First-principles data

## ordered In0.25Ga0.75Te (P3m1), ε_biax = -1% in the (0001) plane
PBE+D3(BJ) results
volume per atom: 30.7 Å³ per atom

## hafnium titanium nitride HfTiN (Cmmm), ε_biax = -3% in the (100) plane
LDA results
electronic density of states near the Fermi level (within about 0.2 eV): 0.439 states/eV per atom

## Mn-Fe-Cd-Pb compound Mn2Fe4CdPb (R-3m)
TPSS results
net magnetic moment μ: 1.89 μ_B/atom

## Nb-W-Mo compound NbWMo2 (Pm), ε_biax = -3% in the (001) plane
PBE results
maximum first-shell Nb–neighbour separation r_max: 2.868 angstrom
ε⊥ (normal to the (001) plane): 3.387 %

## NiFe (C2/m), -1.5% uniaxial strain along [010]
PET-OMat-S (machine-learned potential) results
E_strained − E_unstrained: 1.914 meV atom⁻¹
stress along the uniaxial loading direction (positive for tension): -3.797 GPa

## gallium aluminum nitride GaAl2N3 (P3m1), ε_biax = +1% in the (0001) plane
HSE06@PBE results
calculated energy gap: 4.02 eV
measured: GaAl2N3 (alloy, P63mc): band gap = 4.87 eV (film, optical transmittance and reflectance)

## chromium fluoride CrF2 (P21/c)
PBE+D3(BJ) results
minimum first-shell coordination distance d_min of F: 1.978 angstrom
maximum first-shell F–neighbour separation r_max: 1.990 angstrom

## tungsten titanium oxide WTiO4 (Cmmm)
r²SCAN results
electronic density of states near the Fermi level (within about 0.2 eV): 0.591 states/eV per atom

## TaWS2Se2 (P3m1), ε_biax = +1.2% in the (0001) plane
PBE results
electronic density of states near the Fermi level (within about 0.2 eV): 0.422 states/eV per atom

## indium gallium aluminum arsenide In2Ga3AlAs6 (Cm), ε_biax = +1% in the (001) plane
PBEsol results
remark: doubtful: the gap is so narrow that the bands may be crossed or inverted
calculated energy gap: 0.09 eV

## zinc palladium oxide ZnPdO2 (Pmna), ε_biax = +2% in the (010) plane
PBEsol results
calculated energy gap: 0.86 eV

## rhombohedral LaAlO3 (R-3c), +2.25% uniaxial strain along [11-20], other dimensions held
PBEsol results
remark: doubtful
harmonic mean of the directional hole effective masses: 1.059 m_e

## lanthanum yttrium lutetium oxide La2Y3LuO9 (Cm), ε_biax = -2% in the (100) plane
PBE results
calculated minimum direct band gap: 3.767 eV

## wurtzite-derived ZnSiN2, under biaxial strain of +2% in the (010) plane, other dimensions fixed
PET-MAD-S 1.6 (machine-learned potential) results
E_strained − E_unstrained: 12.12 meV atom⁻¹
mean in-plane stress (negative in compression): 9.067 GPa

## Mg-Pt-Pd compound Mg2PtPd (Fm-3m), under uniaxial strain of +0.5% in the [111] direction
EAM (force field) results
volume per atom: 17.8 Å³ per atom

## HfC (P3m1)
LDA results
enthalpy of formation: 0.40 eV/atom
measured: HfC (B1, Fm-3m): formation enthalpy = -230.3 kJ/mol (298 K)

## hafnium molybdenum nitride HfMoN2 (P-3m1)
PW91 results
remark: doubtful
electronic density of states near the Fermi level (within about 0.2 eV): 0.261 states/eV per atom

## BaCo2CN (Fmmm)
r²SCAN results
electronic density of states near the Fermi level (within about 0.2 eV): 0.512 states/eV per atom

## Ge3C (P3m1)
GFN1-xTB (tight binding) results
remark: without LO-TO splitting
ω_max(Γ): 674 cm⁻¹

## pyrophanite (MnTiO3) (R-3), ε_biax = -1.5% in the (0001) plane
PBEsol results
remark: doubtful
E_strained − E_unstrained: 5.313 meV atom⁻¹

## ordered MoS1.5Se0.5 (P3m1), under uniaxial strain of +1% in the [11-20] direction
LDA results
E_strained − E_unstrained: 1.041 meV atom⁻¹
stress along the uniaxial loading direction (positive for tension): 2.103 GPa

## SnGe3O8 (C2/m)
PBE results
cell length a: 9.097 angstrom
lattice constant b: 5.996 angstrom
unit-cell edge length c: 4.582 angstrom
theoretical density: 6.173 g/cm^3
mean distance to the closest neighbouring atom: 1.924 angstrom
β angle of the conventional unit cell: 90.76 degrees

## WMoSi2C4 (P3m1), ordered, space group P3m1, 10% unlike pairs
r²SCAN results
remark: doubtful: it includes the strain energy of another functional's geometry
enthalpy of formation: 0.15 eV/atom

## NaAsSeTe (P3m1)
mBJ results
electron effective mass m*: 0.29 m_e